PET-OMat-S (machine-learned potential) run on tetragonal Cu2InBS4 [I-4, No. 82] finished: atomic volume = 17.8 A^3/atom
r2SCAN+SOC run on orthorhombic CdSi [Cmcm, No. 63] finished: atomic volume = 22.4 A^3/atom
r2SCAN run on Al3AsSb2 [P3m1], -1.6% biaxial strain in the (0001) plane finished: atomic volume = 26.6 A^3/atom
PET-MAD-S 1.6 (machine-learned potential) run on rhombohedral CsLi2SbBr6 [R-3, No. 148] finished: atomic volume = 36.3 A^3/atom
OFR2 run on YZrB4 [P6/mmm] finished: atomic volume = 11.1 A^3/atom
SevenNet-l3i5 (machine-learned potential) run on trigonal ZrPd2O6 [P-31m, No. 162], -1% axial strain in the [1-100] direction finished: atomic volume = 11.8 A^3/atom
HISS run on rhombohedral NaBrCl2 [R-3m, No. 166] (remark: doubtful: it relaxed to a cell whose proportions differ from the given one's by over 8%) finished: atomic volume = 27.0 A^3/atom
r2SCAN+D3(BJ) run on monoclinic Zr2Ti2Se3S5 [Cm, No. 8] finished: atomic volume = 22.0 A^3/atom
PBEsol run on monoclinic V2Pd8NiRu [C2/m, No. 12], +0.8% axial strain in the [010] direction finished: atomic volume = 13.8 A^3/atom
MACE-MPA-0 (machine-learned potential) run on tetragonal Cu4Co4Pt2MnNi [I4/mmm, No. 139] finished: atomic volume = 12.6 A^3/atom
PBEsol run on Na3P [P6/mmm] finished: atomic volume = 30.3 A^3/atom [observed: Na3P (P63/mmc): volume 23.32 Å³/atom (165 K, diffraction)]
optB88-vdW run on YSeI [Pmmn], -1% biaxial strain in the (001) plane finished: atomic volume = 35.0 A^3/atom
PBEsol run on Sc3AgIr2 [P-3m1] finished: atomic volume = 17.1 A^3/atom
r2SCAN+rVV10+SOC run on Au2AsPSe8 [P1] finished: atomic volume = 28.9 A^3/atom
PET-OMAD-S (machine-learned potential) run on tetragonal TaHfSi2P2 [P4mm, No. 99] finished: atomic volume = 15.5 A^3/atom
r2SCAN run on Rb3Cr3Te5S [Cm] finished: atomic volume = 29.6 A^3/atom
PBEsol run on trigonal TiSi2C3 [P3m1, No. 156], -2% axial strain in the [0001] direction finished: atomic volume = 11.0 A^3/atom
rev-vdW-DF2 run on tetragonal RuTiAl [I4mm, No. 107] finished: atomic volume = 14.7 A^3/atom
r2SCAN run on orthorhombic Rh2Ni2MgIn3 [Fmmm, No. 69] finished: atomic volume = 15.5 A^3/atom
PBEsol run on tetragonal CsRb2MnO4 [I-4, No. 82] finished: atomic volume = 22.8 A^3/atom
vdW-DF3-opt2 run on tetragonal MgBeGe2P4 [I-4, No. 82] finished: atomic volume = 19.7 A^3/atom
BEEF-vdW run on orthorhombic SnO [Pca21, No. 29] finished: atomic volume = 22.3 A^3/atom [observed: SnO (P4/nmm): volume 18.13 Å³/atom (296 K, diffraction)]
PET-MAD-S 1.6 (machine-learned potential) run on monoclinic TiAsSe [C2/m, No. 12] finished: atomic volume = 18.2 A^3/atom
HISS run on tetragonal SrCaLa4C2Sn2 [I4/mmm, No. 139] finished: atomic volume = 28.2 A^3/atom
PBEsol run on orthorhombic Au2GeSSe2 [Cmc21, No. 36] finished: atomic volume = 26.2 A^3/atom
PBEsol run on monoclinic Cd3Hg3Se2TeS3 [Cm, No. 8] finished: atomic volume = 27.6 A^3/atom
rVV10 run on rhombohedral ZrTe2 [R-3m, No. 166], external pressure of 3 GPa finished: atomic volume = 29.8 A^3/atom
MEAM (force field) run on monoclinic VNi5 [C2/m, No. 12], +1% axial strain in the [001] direction finished: atomic volume = 11.7 A^3/atom
r2SCAN run on tetragonal HfScIn [P4/nmm, No. 129] finished: atomic volume = 23.6 A^3/atom
HSE06 run on orthorhombic LaIr2B2 [Fddd, No. 70] finished: atomic volume = 15.2 A^3/atom
PBEsol0+SOC run on tetragonal In4GaN5 [I-4, No. 82] finished: atomic volume = 14.2 A^3/atom
r2SCAN run on Zr8Si3Ge [P422] finished: atomic volume = 19.6 A^3/atom